First-principles data

According to GGA-PBE, Ni6GaBi (Pmm2) has a maximum distance from Ni to its first-shell neighbors of 2.870 angstrom.

At the GGA-PBEsol level, Sr2HfMnO6 (P4/mmm) (-1.2% biaxial strain in the (001) plane) (remark: not the ground state) shows a largest on-site spin moment of 2.649 Bohr magnetons, a strain energy of 4.818 meV per atom and a ⟨σ_∥⟩ (tension positive) of -5.095 GPa.

According to r2SCAN meta-GGA, Mn6AuAlC2 (P4/mmm) has a DOS at the Fermi level of 0.551 states/eV per atom, a spin polarization near the Fermi level of -10.45 % and a largest on-site spin moment of 3.099 Bohr magnetons.

According to PW91, a 2D sheet of HfSnS4 has an IP of 6.56 eV.

At the SCAN level, HfTi5C3N3 (Cm) shows a density of states within about 0.4 eV of the Fermi energy of 0.295 states/eV per atom.

At the GGA-PBE level, Ti2CSn MAX phase (P6_3/mmc) shows a volume of 15.0 Å³/atom.

According to GGA-PBEsol, Fe7Co (Im-3m) (+2.4% biaxial strain in the (001) plane) has a volume of 11.2 Å³/atom.

According to GGA-PBEsol, Cd2SSe (R-3m) has a volume of 21.0 Å³/atom.

According to GGA-PBE, InV2CoH6 (Amm2) has a volume of 8.0 Å³/atom.

According to DFT-LDA, PbCuPF (P4/mmm) has a density of states within about 0.2 eV of the Fermi energy of 0.206 states/eV per atom and a mean Fermi velocity ⟨v_F⟩ of 10.26 10⁵ m/s.

According to rev-vdW-DF2, silicon tetrabromide (SiBr4) (P2_1/c) (+0.5% biaxial strain in the (100) plane) has a volume of 32.9 Å³/atom. When unstrained SiBr4 (P21/c) is measured, the volume is 33.91 Å³/atom (147 K, diffraction).

At the PET-OMat-S (machine-learned potential) level, TaRuRhCo (Pmmm) shows a bulk modulus of 245 GPa.